First-principles data

| Compound | Symmetry | Functional | Remark | top zone-centre optical mode [1/cm] | observed |
|---|---|---|---|---|---|
| Mg2Si5O12 | Ima2 | r2SCAN | without LO-TO splitting | 1273 | - |
| Bi3S4Cl | C2/m | r2SCAN | without LO-TO splitting | 295 | - |
| CaHg3Ti4O12 | R3 | r2SCANh | without LO-TO splitting | 769 | - |
| tetragonal perovskite PbTiO3 | - | r2SCAN | without LO-TO splitting | 741 | highest zone-centre phonon 626.8 cm⁻¹ (tetragonal perovskite, ceramic, 300 K, unpolarised Raman) |
| Sr3SiO | Pnma | r2SCAN | without LO-TO splitting | 366 | - |
| Rb2HfO3 | Pnma | r2SCAN0 | without LO-TO splitting | 820 | - |
| VO2F | Cc | r2SCAN | without LO-TO splitting | 1021 | - |
| NbV3O10 | I4/mmm | r2SCAN+rVV10 | without LO-TO splitting | 1071 | - |
| V2O5 | P2_1/c | r2SCANh | without LO-TO splitting | 1117 | V2O5 (layered V2O5 (PDF 41-1426), Pmmn): highest zone-centre phonon 996 cm⁻¹ (powder, operando Raman spectroscopy) |
| CsRb3Ba4Fe2Nb6O24 | R3m | PBEsol+U | without LO-TO splitting | 810 | - |
| monoclinic Gd2O3 | - | r2SCAN | without LO-TO splitting | 588 | Gd2O3 (Ia-3): highest zone-centre phonon 569 cm⁻¹ (powder, Raman) |
| Cu2V2O7 | P-1 | r2SCAN+U | without LO-TO splitting | 975 | - |
| GeS | P6_3mc | HSEsol | without LO-TO splitting | 405 | - |
| Rb3ReO5 | P-1 | r2SCAN | without LO-TO splitting | 882 | - |
| Ti2PoO6 | P-1 | HSE06 | without LO-TO splitting | 828 | - |
| KLaCu2B2Se6 | P-3 | HSE06 | without LO-TO splitting | 741 | - |